Simulation summary

Co4Ga3Ge (No. 166) by r²SCAN (remark: the magnetic order is undecided) => maximum local moment m_max 0.87 μ_B, saturation magnetisation μ_0M_s 0.00 T, Fermi-level spin polarization magnitude 0.00 %, lowest energy among non-FM spin configurations, referenced to FM -3 meV per magnetic atom
CoCs2O2 (No. 139) by r2SCAN+rVV10 (remark: the magnetic order is undecided) => maximum local moment m_max 2.20 μ_B, saturation magnetisation μ_0M_s 0.00 T, lowest energy among non-FM spin configurations, referenced to FM 0.0 meV per magnetic atom
CsCuMo2O8 (No. 147) by r2SCAN+U (remark: the magnetic order is undecided) => maximum local moment m_max 1.07 μ_B, saturation magnetisation μ_0M_s 0.11 T, lowest energy among non-FM spin configurations, referenced to FM 0.0 meV per magnetic atom
B2CrNb2 (No. 127) by r²SCAN (remark: the magnetic order is undecided) => maximum local moment m_max 0.34 μ_B, saturation magnetisation μ_0M_s 0.03 T, Fermi-level spin polarization magnitude 35 %, lowest energy among non-FM spin configurations, referenced to FM 2 meV per magnetic atom
Bi4MoNi (No. 18) by r2SCAN+rVV10 => maximum local moment m_max 1.71 μ_B, saturation magnetisation μ_0M_s 0.00 T, Fermi-level spin polarization magnitude 0.00 %, lowest energy among non-FM spin configurations, referenced to FM -28 meV per magnetic atom
OSnTi8 (No. 20) by r²SCAN => maximum local moment m_max 0.99 μ_B, saturation magnetisation μ_0M_s 0.00 T, Fermi-level spin polarization magnitude 0.00 %, lowest energy among non-FM spin configurations, referenced to FM -51 meV per magnetic atom
O24Si5V14 (No. 164) by r²SCAN (remark: the magnetic order is undecided) => maximum local moment m_max 2.12 μ_B, saturation magnetisation μ_0M_s 0.00 T
MnSi2Ti (No. 55) by r²SCAN => maximum local moment m_max 1.83 μ_B, saturation magnetisation μ_0M_s 0.00 T, Fermi-level spin polarization magnitude 0.00 %, lowest energy among non-FM spin configurations, referenced to FM -21 meV per magnetic atom
AgCd8GdHg22S32 (No. 111) by r2SCAN+rVV10 (remark: the magnetic order is undecided) => maximum local moment m_max 6.97 μ_B, saturation magnetisation μ_0M_s 0.05 T, lowest energy among non-FM spin configurations, referenced to FM 0.0 meV per magnetic atom
MgNiCrO4 (P4122) by r2SCAN+U (remark: the magnetic order is undecided) => maximum local moment m_max 1.79 μ_B, saturation magnetisation μ_0M_s 0.00 T, lowest energy among non-FM spin configurations, referenced to FM -1 meV per magnetic atom
F8Ni5O (No. 12) by r2SCAN+U => maximum local moment m_max 1.75 μ_B, saturation magnetisation μ_0M_s 0.00 T, lowest energy among non-FM spin configurations, referenced to FM -27 meV per magnetic atom
MnO4Ti (No. 65) by r2SCAN+U => maximum local moment m_max 2.61 μ_B, saturation magnetisation μ_0M_s 0.00 T, lowest energy among non-FM spin configurations, referenced to FM -6 meV per magnetic atom
MnBe2P2 (P-3m1) by r2SCANh => maximum local moment m_max 4.36 μ_B, saturation magnetisation μ_0M_s 0.00 T, lowest energy among non-FM spin configurations, referenced to FM -38 meV per magnetic atom
CaK3Mn4O16SrY3 (No. 8) by r²SCAN => maximum local moment m_max 2.37 μ_B, saturation magnetisation μ_0M_s 0.20 T, lowest energy among non-FM spin configurations, referenced to FM -2 meV per magnetic atom
Co2FeTi (No. 123) by r²SCAN => maximum local moment m_max 3.15 μ_B, saturation magnetisation μ_0M_s 1.34 T, Fermi-level spin polarization magnitude 38 %, lowest energy among non-FM spin configurations, referenced to FM 32 meV per magnetic atom
KSe32Sn30Tc (No. 1) by r2SCAN+rVV10 => maximum local moment m_max 2.64 μ_B, saturation magnetisation μ_0M_s 0.00 T, lowest energy among non-FM spin configurations, referenced to FM -5 meV per magnetic atom
AcFe9Si4 (No. 140) by r²SCAN (remark: the magnetic order is undecided) => maximum local moment m_max 2.64 μ_B, saturation magnetisation μ_0M_s 1.34 T, Fermi-level spin polarization magnitude 12 %, lowest energy among non-FM spin configurations, referenced to FM 0.0 meV per magnetic atom
NaO5V2 (No. 2) by r²SCAN => maximum local moment m_max 0.45 μ_B, saturation magnetisation μ_0M_s 0.00 T, lowest energy among non-FM spin configurations, referenced to FM -3.5 meV per magnetic atom
KCa6GdF16 (P-6m2) by r²SCAN (remark: the magnetic order is undecided) => maximum local moment m_max 6.74 μ_B
CrF6Na (No. 2) by r2SCAN+U+rVV10 (remark: the magnetic order is undecided) => maximum local moment m_max 0.86 μ_B, saturation magnetisation μ_0M_s 0.11 T, lowest energy among non-FM spin configurations, referenced to FM 0.4 meV per magnetic atom
Fe12KSn6 (No. 162) by r²SCAN => maximum local moment m_max 2.73 μ_B, saturation magnetisation μ_0M_s 1.05 T, Fermi-level spin polarization magnitude 41 %, lowest energy among non-FM spin configurations, referenced to FM 15 meV per magnetic atom
HfMnSi (No. 62) by SCAN => maximum local moment m_max 2.97 μ_B, saturation magnetisation μ_0M_s 0.00 T, Fermi-level spin polarization magnitude 0.00 %, lowest energy among non-FM spin configurations, referenced to FM -94 meV per magnetic atom
Cu2LiNd5O42S6TaTe6 (No. 1) by r2SCAN+U (remark: 4f moments left out; the magnetic order is undecided) => maximum local moment m_max 0.72 μ_B, saturation magnetisation μ_0M_s 0.01 T, lowest energy among non-FM spin configurations, referenced to FM 0.0 meV per magnetic atom
ordered Ti3Ge0.5Si0.5 (No. 81) by r²SCAN => maximum local moment m_max 0.63 μ_B, saturation magnetisation μ_0M_s 0.01 T, Fermi-level spin polarization magnitude 14 %, lowest energy among non-FM spin configurations, referenced to FM -25 meV per magnetic atom
CrN4Ti2V (No. 119) by r²SCAN => maximum local moment m_max 2.21 μ_B, saturation magnetisation μ_0M_s 0.00 T, Fermi-level spin polarization magnitude 0.00 %, lowest energy among non-FM spin configurations, referenced to FM -66 meV per magnetic atom
Cu2Sb-type manganese aluminum germanide by revTPSS => maximum local moment m_max 2.00 μ_B, saturation magnetisation μ_0M_s 0.54 T, Fermi-level spin polarization magnitude 22 %, lowest energy among non-FM spin configurations, referenced to FM 9 meV per magnetic atom [experimental value: ordered moment = 1.7 μB (Cu2Sb type, for Mn, M(I) site), saturation magnetisation = 0.369 T (tetragonal, single crystal, 298 K, magnetization curves)]
Gd2Hf3 (No. 63) by r²SCAN => maximum local moment m_max 7.35 μ_B, saturation magnetisation μ_0M_s 1.31 T, Fermi-level spin polarization magnitude 13 %, lowest energy among non-FM spin configurations, referenced to FM 4 meV per magnetic atom
CrRh2 (No. 194) by r²SCAN => maximum local moment m_max 2.48 μ_B, saturation magnetisation μ_0M_s 0.00 T, Fermi-level spin polarization magnitude 0.00 %, lowest energy among non-FM spin configurations, referenced to FM -348 meV per magnetic atom
cobalt (Co) (No. 225) by r²SCAN => maximum local moment m_max 1.95 μ_B, saturation magnetisation μ_0M_s 1.98 T, Fermi-level spin polarization magnitude 59 %, lowest energy among non-FM spin configurations, referenced to FM 267 meV per magnetic atom [experimental value: saturation magnetisation = 1.759 T (γ); Co (cubic close-packed (fcc), nanocrystalline, Fm-3m): ordered moment = 1.8 μB (film, 21.6 nm, for Co, 300 K, SQUID magnetometry)]
tetragonal triuranium silicide by r²SCAN => maximum local moment m_max 0.55 μ_B, saturation magnetisation μ_0M_s 0.24 T, Fermi-level spin polarization magnitude 32 %, lowest energy among non-FM spin configurations, referenced to FM 6 meV per magnetic atom
FeNi19O20 (No. 12) by r2SCAN+U => maximum local moment m_max 3.41 μ_B, saturation magnetisation μ_0M_s 0.00 T, lowest energy among non-FM spin configurations, referenced to FM -106.1 meV per magnetic atom
Bi2MnZr6 (No. 189) by r²SCAN => maximum local moment m_max 3.02 μ_B, saturation magnetisation μ_0M_s 0.00 T, Fermi-level spin polarization magnitude 0.00 %, lowest energy among non-FM spin configurations, referenced to FM -15 meV per magnetic atom